Calculated properties

Crystal & Space group & Case & Method & Result & experimental value \\
\hline
C$_{7}$H$_{4}$BrNO & P2$_{1}$ & - & evGW0@r2SCAN & calculated lowest direct bandgap 5.479 eV & - \\
Mg$_{2}$SiS$_{4}$ & P$\bar{3}$m1 & +2% uniaxial deformation along [11$\bar{2}$0] & PBE0 & calculated lowest direct bandgap 4.042 eV & - \\
γ-TeO2 & P212121 & +4.5% shear strain between [010] and [100] & HSE06 hybrid DFT & calculated lowest direct bandgap 4.555 eV; strain energy E$_{s}$ 2.557 meV per atom; tangential stress 1.102 GPa & unstrained TeO2 (alpha-TeO2 (paratellurite), P41212): smallest direct gap = 3.79 eV (powder, diffuse reflectance spectroscopy) \\
In$_{8}$As$_{7}$Sb & P$\bar{4}$m2 & - & HSE06 hybrid DFT & calculated lowest direct bandgap 0.312 eV & - \\